Computed values

PBEsol run on BaSrSn₂N₄ (I4̄, tetragonal) finished: volume = 17.5 Å³/atom
HSE06 run on Cu₂CdPbS₂Se₂ (C2, monoclinic) finished: volume = 23.8 Å³/atom
optPBE-vdW run on NiCu2 (I4/mmm) finished: volume = 11.7 Å³/atom
r²SCAN+rVV10 run on HfMoS₃Te (P3m1, trigonal), +0.8% (0001) biaxial strain finished: volume = 22.0 Å³/atom
HSE03 run on NiCu4 (I4/m), -1.2% biaxial strain in the (001) plane finished: volume = 11.5 Å³/atom
r²SCAN run on WO2 (Fm-3m) finished: volume = 9.8 Å³/atom; vs expt.: WO2 (P21/c): volume 11.09 Å³/atom (diffraction)
HSE06 run on Ge₁₃C (I4̄m2, tetragonal), +2% (001) biaxial strain finished: volume = 21.7 Å³/atom
MACE-MPA-0+D3(BJ) (machine-learned potential) run on Ba₃SiO (Imma, orthorhombic), pressure: 4.5 GPa finished: volume = 27.8 Å³/atom